Computed values

According to LDA, TiCrN₂ (space group P4/mmm) (-2.4% isotropic strain within the (110) plane) has a density of states N(E) averaged over approximately EF ± 0.2 eV of 0.584 states/eV per atom, a Fermi velocity averaged over the Fermi surface of 3.908 10⁵ m/s, a spin polarization around the Fermi energy of 31.01 %, a largest local magnetic moment (spin contribution) of 1.846 μB, an elastic strain energy of 25.83 meV atom⁻¹ and an average in-plane stress (tensile positive) of -20.50 GPa.
According to PBE, Ta₃TiB₄ (space group Pm3̄m) has a density of states N(E) averaged over approximately EF ± 0.2 eV of 0.235 states/eV per atom.
According to PBEsol, ScN (space group Fm-3m) (on the lattice of TiN) has a density of states N(E) averaged over approximately EF ± 0.2 eV of 0.044 states/eV per atom.
At the PBE level, InNi₂BiSb₂ (space group R3m) (remark: doubtful) shows a density of states N(E) averaged over approximately EF ± 0.2 eV of 0.507 states/eV per atom.
At the PBEsol level, Mn2CoSb (space group F-43m) shows a density of states N(E) averaged over approximately EF ± 0.2 eV of 0.812 states/eV per atom, a Fermi velocity averaged over the Fermi surface of 1.360 10⁵ m/s, a spin polarization around the Fermi energy of 95.37 % and a largest local magnetic moment (spin contribution) of 2.940 μB.
At the SCAN level, InVAs₂I₂ (space group Cm) (remark: doubtful) shows a density of states N(E) averaged over approximately EF ± 0.2 eV of 0.180 states/eV per atom and a spin polarization around the Fermi energy of -36.13 %.
According to PBEsol, a two-dimensional (2D) nanosheet of TaMoS₄ (+3% in-plane biaxial strain) has a density of states N(E) averaged over approximately EF ± 0.2 eV of 0.406 states/eV per atom.
According to rev-vdW-DF2, SnCdS₂ (space group P4mm) (under an applied pressure of 0.5 GPa) (remark: doubtful) has a density of states N(E) averaged over approximately EF ± 0.2 eV of 0.160 states/eV per atom.
According to PBEsol, Pt₂GeSi (space group P2₁/m) (+3% biaxial strain in (010), no Poisson relaxation) has a density of states N(E) averaged over approximately EF ± 0.2 eV of 0.280 states/eV per atom, an elastic strain energy of 30.31 meV atom⁻¹ and an average in-plane stress (tensile positive) of 9.769 GPa.
At the r²SCAN level, Co (space group Fm-3m) shows a density of states N(E) averaged over approximately EF ± 0.2 eV of 0.646 states/eV per atom, a Fermi velocity averaged over the Fermi surface of 5.414 10⁵ m/s, a spin polarization around the Fermi energy of -61.06 %, a shear modulus (VRH average) of 110.8 GPa, an E_Hill of 283.7 GPa and a single-crystal elastic constant C11 of 291.6 GPa. Experimentally, it has a Young's modulus of 199.7 GPa (β (fcc), 298 K) and a C11 of 225 GPa (298 K). Experimentally, Co (P63/mmc) has a shear modulus of 77 GPa (polycrystal, 298 K).
According to PBEsol, Pt₂Ti₂GeSi₃ (space group Pm) (cell parameters taken from Pt₂Ni₂GeSi₃) has a density of states N(E) averaged over approximately EF ± 0.2 eV of 0.526 states/eV per atom.
According to r²SCAN, WNbS₄ (space group P6̄m2) (+1% isotropic strain within the (0001) plane) has a density of states N(E) averaged over approximately EF ± 0.2 eV of 0.421 states/eV per atom.